DFT results

crystal; symmetry; case; functional; result; experimental value
GaInPAs; Pmm2; -; PBEsol; "unit-cell edge length a 4.051 Å; b-axis length 4.078 Å; c 5.802 Å; ρ_calc 5.032 g/cm3; average distance from each atom to its closest neighbor 2.450 Å"; -
Hf8C5; R-3m; (0001)-plane biaxial strain: +2%; r2SCAN; "unit-cell edge length a 6.674 Å; c 15.78 Å; ρ_calc 12.18 g/cm3; average distance from each atom to its closest neighbor 2.286 Å; distance from carbon to the closest atom in its first coordination shell 2.275 Å; largest C–ligand distance in the first coordination shell 2.345 Å"; -
Ag3Ni3HoBa5; Pmc21; -; PBE; "unit-cell edge length a 4.548 Å; b-axis length 13.41 Å; c 12.03 Å"; -
CaCH2O3Cl; C2/m; -; r2SCAN; "unit-cell edge length a 9.808 Å; b-axis length 7.329 Å; c 6.931 Å; ρ_calc 2.430 g/cm3; average distance from each atom to its closest neighbor 1.414 Å; cell angle beta (conventional cell) 131.0 °"; b = 7.38 Å (single crystal, 297 K, single-crystal X-ray diffraction, on the paper's own axes)
Pt2Si; P-62m; -4.5% biaxial strain in the (0001) plane; PBEsol; "unit-cell edge length a 6.195 Å; c 3.827 Å; ρ_calc 16.38 g/cm3; average distance from each atom to its closest neighbor 2.356 Å; distance from platinum to the closest atom in its first coordination shell 2.309 Å; out-of-plane strain ε⊥ for the (0001) orientation 7.885 %"; unstrained Pt2Si (β, Fe2P type, P-62m): a = 6.54, c = 3.606 Å, density = 16.271 g/cm³ (X-ray density)
Al3GaO6; R3; -; PBEsol; "unit-cell edge length a 4.832 Å; c 13.12 Å; ρ_calc 4.631 g/cm3; average distance from each atom to its closest neighbor 1.873 Å; distance from gallium to the closest atom in its first coordination shell 1.910 Å; largest Ga–ligand distance in the first coordination shell 2.094 Å"; -
hexagonal WC; P-6m2; -; PBE; "unit-cell edge length a 2.923 Å; c 2.848 Å; ρ_calc 15.44 g/cm3; average distance from each atom to its closest neighbor 2.208 Å"; a = 2.906, c = 2.837 Å (X-ray diffraction), density = 15.7 g/cm³ (α, hexagonal, 293 K)
LaAsTe; Pnma; (001)-plane biaxial strain: +1.2%; r2SCAN; "unit-cell edge length a 8.029 Å; b-axis length 4.249 Å; c 10.31 Å; ρ_calc 6.446 g/cm3; average distance from each atom to its closest neighbor 3.022 Å; distance from lanthanum to the closest atom in its first coordination shell 3.147 Å"; LaAsTe (Pnma): a = 7.835, b = 4.172, c = 10.299 Å (153 K, on the paper's own axes)